Computed values

DFT (r2SCAN) gives ScF3 (Pm-3m) (-1% uniaxial strain along [110]) a calculated bandgap energy of 7.24 eV.
DFT (LDA) predicts that Cl6MnRu (C2/m) has a calculated bandgap energy of 0.00 eV.
DD-RSH-CAM predicts that O2RbYb (R-3m) (remark: 4f levels left out) has a calculated bandgap energy of 6.69 eV.
DFT (r2SCAN) gives InGeBi (Pnma) a calculated bandgap energy of 0.00 eV.
r²SCAN+D4 predicts that C16H15 (P-1) (at 1.5 GPa) has a calculated bandgap energy of 1.28 eV.
DFT (PBEsol) predicts that Cd6S4SeTe (P3m1) has a calculated bandgap energy of 0.00 eV.
DFT (LDA) gives Rb2Se5Si2 (C2/c) (biaxially strained by -3.6% in the (001) plane, cell otherwise fixed) a calculated bandgap energy of 2.22 eV.
optB86b-vdW predicts that O2Si (P21/c) has a calculated bandgap energy of 5.50 eV. In experiments on O2Si (phase not stated), the band gap is 8.6 eV.
hybrid DFT (HSE06) gives Mg2S4SeZn3 (Imm2) a calculated bandgap energy of 3.39 eV.
HLE16 predicts that Ca3O8V2 (C2/m) (-0.75% uniaxial deformation along [010]) has a calculated bandgap energy of 3.30 eV. Experiment gives unstrained Ca3O8V2 (R3c) an optical gap of 3.55 eV (powder, UV-vis diffuse reflectance onset).
HISS predicts that CoFeSi (Pnma) (at 5 GPa) has a calculated bandgap energy of 0.00 eV.
rVV10 predicts that CH6F6N3Bi (R-3m) (remark: doubtful: the gap is so narrow that the bands may be crossed or inverted) has a calculated bandgap energy of 0.10 eV.